| Compound | Space group | System | Method | Remark | Computed band gap E_g [eV] | experiment |
|---|---|---|---|---|---|---|
| Na3InF6 (sodium hexafluoroindate) | Fm-3m, No. 225 | - | DFT (r2SCAN) | - | 5.73 | - |
| AlIn2GaO6 | R3, No. 146 | - | rSCAN | - | 2.74 | - |
| ZrTiN2O | Cc | -1% biaxial strain in the (001) plane | DFT (r2SCAN) | - | 1.98 | - |
| TiCoNiSi3 | R3m, No. 160 | (0001) biaxial strain, ε = -2% | DFT-PBE | - | 0.00 | - |
| Ba2PbAs2 | Cmc21 | - | DFT (r2SCAN) | - | 0.45 | - |
| Zr2MoSnTe8 | P2/m, No. 10 | - | DFT (r2SCAN) | - | 0.00 | - |
| fluorite CdF2 | Fm-3m | -3% uniaxial strain along [110] | HSE06@PBE | - | 5.11 | unstrained CdF2 (Fm-3m): band gap 7.8 eV (an indirect gap, at an unstated temperature) |
| Y2ScInN4 | P2/m, No. 10 | - | DFT-PBE | - | 0.79 | - |
| SmRuSi | P4/nmm, No. 129 | (001) biaxial strain, ε = +2.4% | LDA (VWN) | - | 0.00 | - |
| Sn5ZnP2BiAs | Amm2, No. 38 | - | r²SCAN+D3(BJ) | - | 0.00 | - |
| ordered Si0.25Ge0.75O2 | P3m1, No. 156 | - | HSE06@PBE | - | 4.76 | - |
| CoNiCu | I4mm, No. 107 | - | SCAN | - | 0.00 | - |
| SnTi2O6 | C2 | +1.5% biaxial strain in the (001) plane | DFT-PBEsol | - | 3.65 | - |
| In4Se3S | - | sheet | HSE06@PBE | - | 2.28 | - |
| B2Te3 | R-3c, No. 167 | - | DFT (LDA) | doubtful: the gap is so narrow that the bands may be crossed or inverted | 0.09 | - |
| PbCl2 | Fm-3m | +1.5% uniaxial strain along [110] | GW (G₀W₀@PBEsol) | - | 4.48 | unstrained PbCl2 (orthorhombic, Pnma): band gap 4.88 eV (298 K) |
| Ba2ZrSnO6 | P4/mmm, No. 123 | uniaxial strain ∥ [001]: -1% | HSE06@PBE | - | 4.10 | unstrained BaZr0.5Sn0.5O3 (alloy, Pm-3m): band gap 4.2 eV (UV-vis diffuse reflectance at room temperature) |
| InGa2AlO6 | R3, No. 146 | (0001) in-plane biaxial strain of -1.5%, no out-of-plane cell relaxation | DFT-PBE | - | 2.69 | - |
| ScAlP2 | P3m1 | - | HSE03 | - | 2.31 | - |
| ordered AlTe0.5Se0.5 | P-6m2, No. 187 | +3% shear, axes [11-20] and [0001] | PBEsol+D3 | - | 0.66 | - |
| Ga2AlPAs2 | Imm2, No. 44 | - | GW (G₀W₀@PBEsol) | - | 1.89 | - |
| Ga5AlN6 | P3m1 | - | HSE06@PBE | - | 3.03 | - |
| Sr2PdZnSi6 | Cm | at 15 GPa | DFT-PBE | - | 0.00 | - |
| InGaSSe | P3m1, No. 156 | (0001) biaxial strain, ε = -1.5% | PBE+D3(BJ) | - | 0.98 | - |